monoclinic ordered Sn0.25Ge0.75S (Pm) by r²SCAN+rVV10 → average volume per atom 21.9 Å³ per atom
monoclinic PbBaGeS4 (P21/m) by r²SCAN+rVV10 → average volume per atom 26.1 Å³ per atom
orthorhombic CaLi2Si (Pmmn) by r2SCAN meta-GGA → average volume per atom 20.8 Å³ per atom
Hf4AuSnN2 (P-6m2) by r2SCAN meta-GGA → average volume per atom 16.2 Å³ per atom
orthorhombic platinum digermanide (Cmce) by r2SCAN meta-GGA → average volume per atom 17.5 Å³ per atom; vs experiment: PtGe2 (Pnnm): volume 17.39 Å³/atom (diffraction)
tetragonal Sn4ZnNi15 (P4/mmm) by r2SCAN meta-GGA → average volume per atom 12.2 Å³ per atom
tetragonal AuPdNb2 (P4/mmm) by r2SCAN meta-GGA → average volume per atom 16.7 Å³ per atom
monoclinic PuU2Li3S6 (C2/m) by r2SCAN meta-GGA → average volume per atom 21.4 Å³ per atom